Simulation summary

CeS (Fm-3m)
functional: DFT (PBE)
bulk modulus K: 86 GPa
experimental value: bulk modulus 82 GPa

Al2CoTa (Fmmm)
functional: PET-OMat-S (machine-learned potential)
bulk modulus K: 139 GPa

L12 Co3Pd
functional: PET-OMat-S (machine-learned potential)
bulk modulus K: 168 GPa

PbSi7 (Pm)
functional: DFT (PBEsol)
bulk modulus K: 79 GPa

Pb2CGe (P-4m2)
functional: PET-OMAD-S (machine-learned potential)
bulk modulus K: 57 GPa

HfSrB4C4 (P4/m)
functional: PET-OMAD-S (machine-learned potential)
bulk modulus K: 184 GPa

In2NAs (P-4m2), in the unit cell of In2NP
functional: PET-OMAD-S (machine-learned potential)
bulk modulus K: 107 GPa

Ta2CrC3 (P-3m1)
functional: PET-OMat-S (machine-learned potential)
bulk modulus K: 255 GPa

ordered Sn0.5Ge0.5Se2 (P-3m1)
functional: DFT-LDA
remark: doubtful: it relaxed to a cell whose proportions differ from the given one's by over 8%
bulk modulus K: 50 GPa

AlGa2LuO6 (R3)
functional: MACE-MPA-0+D3(BJ) (machine-learned potential)
bulk modulus K: 194 GPa

AlNbMo2 (Fm-3m)
functional: DFT (PBE)
bulk modulus K: 193 GPa

PtNiSn2 (P-3m1)
functional: PET-OMat-S (machine-learned potential)
bulk modulus K: 116 GPa

AlGa2Sb3 (I-4m2)
functional: DFT-LDA
bulk modulus K: 56 GPa

pyrite-type TiO2 (Pa-3)
functional: vdW-DF-C09
bulk modulus K: 269 GPa
experimental value: TiO2 (rutile, P42/mnm): bulk modulus 213.6 GPa (single crystal, 298 K, isothermal, ultrasonic)

VW4Si10 (I4/mmm)
functional: PET-OMAD-S (machine-learned potential)
bulk modulus K: 206 GPa

1T-NbS2
functional: DFT-LDA
bulk modulus K: 63 GPa
experimental value: NbS2 (phase not stated): bulk modulus 57 GPa